According to r²SCAN+U with the gap of HSE06, with independent particles, Fe5Na17O16 (Cm, #8) (gap: HSE06, wavelength: 248, period: 100, width: 30, height: 150) has a film refractive index at 248 nm of 2.24 and a film extinction coefficient at 248 nm of 0.45. At the perturbation theory for the dielectric response (r²SCAN) level, CdMgSeTe (R3m, #160) shows an electronic dielectric constant used for the polaron calculation of 5.75. According to phonons at Γ and the response to a field (r²SCAN), Ag2BGaS4 (I-4, #82) has a static permittivity entered in the AMSET transport calculation of 9.4 and a ħω_po of 35 meV. According to r2SCAN, the C2GaMo5(001) surface (Immm, #71) has a surface energy of 2.52 J m-2. According to r²SCAN+rVV10, for the best-conducting or the mean polarisation, BiInS2 (P21/m, #11) has an interband onset energy (interband ε₂ = 1, best-conducting or average polarisation) of 0.90 eV. According to r²SCAN+U, manganese(IV) oxide (P-31m, #162) has a maximum local magnetic moment of 2.58 μ_B, a μ_0M_s of 0.00 T and an energy of the lowest non-ferromagnetic order relative to the ferromagnetic state of -29 meV per magnetic atom. As measured, MnO2 (rutile, P42/mnm) has an ordered moment of 2.34 μB (for Mn, neutron scattering). According to HSE06, CaO2 (I4/mmm) has a mean atomic volume of 12.2 Å3/atom. According to r2SCAN, the (11-3) surface of Ca2LaRuO6 (Pc) has a surface energy of 1.21 J m-2. According to HSE06, O3SbTl (R-3, #148) has a calculated E_g^dir of 3.40 eV and a calculated band gap including spin-orbit coupling of 3.13 eV. At the Boltzmann equation in r²SCAN level, HfN2Zn (P3m1, #156) shows a fractional contribution of intermode tunnelling to κ_ph at T = 300 K from the phonon Boltzmann equation in r2SCAN of 2.48 %, a r2SCAN Boltzmann-transport lattice thermal conductivity anisotropy (highest/lowest direction) at 300 K of 1.35, a lattice contribution to the thermal conductivity along the least conducting axis at 300 K, calculated by solving the BTE with the r²SCAN functional of 6.99 W/(m·K), a mean relative spectral width of the phonon modes at 300 K from Boltzmann transport theory at the r²SCAN level of 3.32 % and an average κ_L (r2SCAN, 300 K) of 8.6 W/(m·K). According to r2SCAN, the Bi3Cu2O14Sb3(21-31) surface (R-3m, #166) has a surface energy of 0.92 J m-2. According to r2SCAN, Y2SiTe (R-3m) (remark: without scattering by electrons; metallic, and in good metals electrons carry most of the heat; the lattice part leaves out scattering by electrons, so may be too high) has a lattice thermal conductivity along the a axis at 300 K from the Boltzmann transport equation with r2SCAN of 12.70 W/(m·K), a b-axis lattice thermal conductivity at 300 K from the Boltzmann transport equation with r2SCAN of 12.70 W/(m·K), a lattice contribution to the c-axis thermal conductivity at 300 K from Boltzmann transport theory at the r2SCAN level of 13.55 W/(m·K), an isotope-pure κ_ph at T = 300 K, averaged over directions (BTE, r2SCAN) of 13.74 W/(m·K) and a lattice thermal conductivity along the most conductive direction at 300 K (BTE, r2SCAN) of 13.55 W/(m·K). At the HSE06 level, aluminium arsenite (R-3, #148) shows a calculated E_g^dir of 5.84 eV. According to perturbation theory (r²SCAN), SrZnOSe (P63mc) (temperature: 600, bands: hse06, carriers: holes, doping: 19) has an ε_∞ (AMSET input) of 4.8. At the r²SCAN, with independent particles level, Co3RuSc4 (P4/mmm, #123) shows a film extinction coefficient at 193 nm of 2.23 and a film refractive index at 193 nm of 0.94. At the an independent-particle absorption spectrum (r²SCAN, shifted to HSE06's gap) level, Sr3Sc2Ge3O12 (Ia-3d) shows a calculated offset of the absorption edge above E_g of 0.18 eV, a birefringence at a wavelength of 589 nm of 0.000 and a n(589 nm) of 1.84. At the r2SCAN level, Ir4NaSb12 (Im-3, #204) shows a root mean square Fermi velocity of 3.10 10⁵ m/s, an a-axis plasma energy ħω_p of 1.80 eV, a b-axis plasma energy ħω_p of 1.80 eV and a plasma frequency for light polarized along c of 1.80 eV. At the Boltzmann equation in PET-OMat, on a structure that the potential relaxed and DFT didn't level, magnesium aluminium oxide (Fd-3m, #227) (temperature: 600) shows a relative coherence contribution to the lattice thermal conductivity at 600 K (BTE, machine-learned potential) of 9.74 %, a fractional four-phonon scattering rate Γ_4/Γ_tot of heat-carrying phonons at 600 K from the Boltzmann transport equation (BTE) using an ML interatomic potential of 6.6 %, a phonon mean free path at which the normalized cumulative κ_L reaches 0.5 (BTE with an MLFF, T = 600 K) of 23.4 nm, a κ_L along a at 600 K (MLIP, BTE) of 12.90 W/(m·K), a phononic thermal conductivity κ_ph parallel to the crystallographic b axis at 600 K from the BTE with a machine learning potential (MLP) of 12.90 W/(m·K) and a c-axis lattice thermal conductivity at 600 K from the Boltzmann transport equation with a machine-learned potential of 12.90 W/(m·K). At the r²SCAN+rVV10 level, MgZnSe2 (P-4m2) shows a calculated bandgap of 2.43 eV. According to r2SCAN, the MoO12Y6(0001) surface (R-3, #148) has an ionisation energy of 6.11 eV. At the r2SCAN level, the (201) surface of Fe2Pd5 (C2/c) shows a vacuum work function of 4.78 eV. According to r2SCAN, AuO2Sc (R-3m, #166) has a formation energy of -2.43 eV/atom. According to revTPSS, La4Sb2Te (I4/mmm, #139) has a magnetization M of 0.00 Bohr magnetons per atom. At the PBEsol, for the best-conducting or the mean polarisation level, CuMgSn (F-43m, #216) (wavelength: 633, thickness: 10) shows a first plasmon energy E_p (best-conducting or mean polarisation) of 1.83 eV. According to r2SCAN, P2PtSi3 (P1, #1) has a modulus of elasticity in shear of 91 GPa and a Young modulus of 223 GPa. According to HSE06, CsTbTe4 (P4/nbm, #125) (remark: 4f levels left out) has a calculated bandgap of 0.72 eV. At the isotropic Eliashberg theory in PBEsol level, Ba3ZnGa (Cmcm) shows an isotropic Eliashberg T_c of 0.0 K. According to G₀W₀@r²SCAN, Al2GaN3 (Cmc21, #36) has a G₀W₀ valence-band complexity factor of 1.9, a G0W0 hole effective mass along the lightest direction of 0.47 m_0, a G0W0 hole effective mass along the heaviest direction of 2.98 m_0, an assured p-type complexity factor calculated with G0W0 of 1.9 and an assured valence-band density of states effective mass in the G0W0 approximation of 1.64 m_0. At the HSE06 level, La3SbN2 (Cmcm) shows a calculated bandgap of 1.42 eV. According to Boltzmann equation in the hybrid HSE06, Bi2O5Ti (Cmc21, #36) (temperature: 300) has an average lattice thermal conductivity at 300 K from the Boltzmann transport equation (HSE06) of 1.47 W/(m·K), a HSE06-BTE phonon thermal conductivity at 300 K, minimised over all directions of 1.16 W/(m·K), a lattice thermal conductivity anisotropy ratio κ_max/κ_min at 300 K (BTE, HSE06) of 1.63, an average fractional linewidth Γ/ω at T = 300 K from the HSE06 phonon BTE of 6.03 % and an off-diagonal fraction κ_OD/κ_L at 300 K from phonon Boltzmann transport at the HSE06 level of 33.70 %. At the r2SCAN level, B4MnMo2W (Amm2, #38) shows a calculated bandgap of 0.00 eV. At the Boltzmann equation in r²SCAN level, Mg2TiO2(BO3) (Pbam) shows a fractional contribution of intermode tunnelling to κ_ph at T = 300 K from the phonon Boltzmann equation in r2SCAN of 6.50 % and a mean relative spectral width of the phonon modes at 300 K from Boltzmann transport theory at the r²SCAN level of 1.42 %.